Computed values

formula & symmetry & system & functional & remark & result & experiment \\
\hline
trigonal NbMo$_2$SiC$_4$ & P3m1 & P3m1 order with 20% unlike pairs & r²SCAN & - & unit cell dimension a 3.232 Å; lattice parameter c 11.09 Å; calculated density 5.976 g/cm^3; mean distance to the closest neighbouring atom 1.982 Å & - \\
triclinic C$_5$H$_4$N$_2$O$_3$S$_2$ & P-1 & -3.6% biaxial strain in the (001) plane, other dimensions held & r²SCAN+D3(BJ) & doubtful & directional harmonic mean hole mass ⟨1/m$_h$*⟩⁻¹ 1.670 m₀ & - \\
Ta2V4FeIr & Pm & +1% uniaxial strain along [010], other dimensions held & r²SCAN & - & mean distance to the closest neighbouring atom 2.469 Å; smallest first-neighbour distance of iridium 2.684 Å; distance from Ir to its farthest first-shell neighbor 2.777 Å & - \\
Co3Si & P63/mmc & +1.5% uniaxial strain along [1-100] & PBEsol+DMFT & - & largest screened d-shell local moment in the paramagnetic phase 0.300 Bohr magnetons; maximum instantaneous local moment of a d shell 1.440 Bohr magnetons; mass enhancement factor 1.553 & - \\
hexagonal nitrogen & P6$_3$/mmc & - & HSE06+D3 & - & calculated minimum direct band gap 9.334 eV; energy relative to the R-3c phase 5.54 meV per atom & N2 (Pa-3): optical gap = 8.5 eV (film, 6 K, VUV absorption) \\
cubic LiMgCoPb & F-43m & on the lattice of LiMgPtPb & PBEsol & - & mean distance to the closest neighbouring atom 2.843 Å; mean bond length between the Co site and its 8 nearest neighbours 2.843 Å & - \\
orthorhombic ordered Ga$_{0.5}$Al$_{0.5}$Bi & Pmm2 & -1.5% biaxial strain in the (001) plane & r²SCAN & - & distance from Ga to its farthest first-shell neighbor 2.739 Å; perpendicular strain ε$_⊥$ along the (001) normal 1.465 % & - \\
tetragonal Zn$_4$S$_2$SeTe & P4/mmm & - & r²SCAN & - & optical reflectance for 589 nm light 30.85 %; real part of the complex refractive index at 589 nm 3.482; absorption index k at 589 nm 0.231; real part of the complex refractive index at 193 nm 1.496; absorption index k at 193 nm 2.215 & - \\
monoclinic BaMg$_2$ & C2/c & - & BEEF-vdW & - & DOS near E$_F$ (about ±0.4 eV) 0.954 states/eV per atom & - \\
triclinic C$_7$H$_{16}$F$_3$NO$_3$S & P-1 & at 0.5 GPa & HSE06+D3 & - & calculated band-gap energy 8.04 eV & - \\
KRb2Ag3O6 & C2/m & C2/m order with 33% unlike pairs & PBEsol & - & E$_f$ -0.73 eV/atom & - \\
Ga2 S1 Se1 Te1 & Pm & - & rev-vdW-DF2 & - & calculated minimum direct band gap 0.328 eV & - \\